Computed values

When tetragonal GdPt₂ in No. 141 is calculated with DFT-r2SCAN (remark: the magnetic order is undecided), the largest atomic magnetic moment is 7.03 μ_B, the magnetisation μ_0M is 0.00 T, the modulus of the electron spin polarization P(E_F) is 0.0 % and the energetic preference for ferromagnetism over the lowest-lying alternative ordering is -4 meV per magnetic atom. When GdPt2 (Fd-3m) is measured, the net moment is 2.33 μB/atom (roughly, by magnetic measurements). When monoclinic Li₃RuO₄ in No. 13 is calculated with DFT-PBE, the largest atomic magnetic moment is 1.32 μ_B, the magnetisation μ_0M is 0.00 T and the energetic preference for ferromagnetism over the lowest-lying alternative ordering is -80 meV per magnetic atom. We ran DFT-r2SCAN on hexagonal EuGa₂ in No. 194 and found that its largest atomic magnetic moment is 6.78 μ_B, its magnetisation μ_0M is 1.23 T, its modulus of the electron spin polarization P(E_F) is 72 % and its energetic preference for ferromagnetism over the lowest-lying alternative ordering is 14 meV per magnetic atom. When PdGeF6 in R-3 is calculated with r2SCAN+rVV10, the largest atomic magnetic moment is 1.47 μ_B, the magnetisation μ_0M is 0.00 T and the energetic preference for ferromagnetism over the lowest-lying alternative ordering is -2 meV per magnetic atom.